DFT results

| Compound | Space group | System | Theory | Cell volume per atom [A^3/atom] | measured |
|---|---|---|---|---|---|
| cubic Rb2S | - | at 3 gigapascals | DFT-r2SCAN | 34 | Rb2S (Fm-3m) at ambient pressure: volume = 37.31 Å³/atom (diffraction) |
| Si2GeO6 | C2, No. 5 | - | DFT-PBEsol | 13 | - |
| Zr3TaSi8 | C222, No. 21 | - | PET-OMat-S (machine-learned potential) | 16 | - |
| Ba2CaIrO6 | Fm-3m, No. 225 | - | SevenNet-0 (machine-learned potential) | 15 | volume = 14.63 Å³/atom (298 K, diffraction) |